DFT results

Crystal  Symmetry  System  Method  Remark  Cell volume per atom [Å³ per atom]  experimental value
ordered In0.625Ga0.375P  C2/m  -  PBEsol  -  18.9  -
Ni2AgCu5  Pmm2  -  HSE06  -  12.3  -
C2H6Cl2SO  P2_1  at 6 GPa  rVV10  -  10.0  -
UCo2Si2  Fmmm  under biaxial strain of +2% in the (001) plane  r2SCAN  doubtful  15.1  -
MgHf3N4  Pm-3m  -  HISS+SOC  -  11.2  -
Y2ScAlO6  R-3  +0.8% uniaxial strain along [0001]  SevenNet-l3i5 (machine-learned potential)  -  11.8  -
CuAlTe2  I-42d  -  r2SCAN  -  27.4  -
Ti6NbAl5  P2/m  at 8 GPa  PBEsol  -  15.1  -
CoAl5  P-62m  -  SCAN+rVV10  -  14.2  -
Fe2Ir5Si  Pbam  -  PBEsol  not the ground state  13.2  -
MgTiPd4  Cmmm  -  LDA  -  14.6  -
PtAuAs2  P-3m1  -  rMS-RPBEl  -  19.0  -
TaMnIrNi  Pmmm  -  LDA  doubtful  12.7  -
ordered Sn0.5Ge0.4Si0.1  Cm  -  optB88-vdW  -  30.1  -
Al2B2NAs3  Amm2  -  HSE06  -  15.3  -
HfTiPt2Cu2In2  I-4  -  r2SCAN  -  17.0  -
Ge3Sn4C3  R3m  at 2.5 GPa  PBEsol  -  18.3  -
Rh4Cu2In2BC  I4/mmm  -  r2SCAN+SOC  -  13.4  -
Y4CoPtPd  P2/m  -  HSE06  -  22.7  -
V3Pb  Cmcm  -  r2SCAN  -  16.0  V3Pb (Pm-3n): volume = 15.04 Å³/atom (diffraction)
AuCd2AlTe4  I-42m  -  AM05  -  32.0  -
Ti4AuAsO2  P-6m2  -  MS1  -  13.3  -
LiS8  Cm  at 1.5 GPa  r2SCAN  -  20.8  -
NiAs-type MgTe  -  -  WC  -  26.5  MgTe (P63mc): volume = 32.42 Å³/atom (diffraction)
TiRuSi  Pnma  -  PBEsol  -  14.2  TiRuSi (Ima2): volume = 14.16 Å³/atom (diffraction)
AuAg2Sn2  Pmma  -  r2SCAN  -  22.0  -
orthorhombic-I ZrO2  Pbca  -  rigid-ion Morse (force field)  -  11.4  ZrO2 (P21/c): volume = 11.88 Å³/atom (diffraction)
CdP2  Pna21  -1% biaxial strain in the (100) plane  HSE06  -  23.2  unstrained CdP2 (Pna21): volume = 23.07 Å³/atom (diffraction)
A-type Lu2O3  -  -  r2SCAN  -  12.8  Lu2O3 (I213): volume = 14.02 Å³/atom (diffraction)
epsilon-TaN  P-62m  +2% axial strain in the [1-100] direction  r2SCAN  -  11.5  unstrained TaN (P-62m): volume = 11.34 Å³/atom (diffraction)
NaBaLaBr6  P3  under biaxial strain of +1% in the (0001) plane  PET-MAD-S 1.6 (machine-learned potential)  -  31.0  -
TaCu5  C2/m  -  r2SCAN  -  12.7  -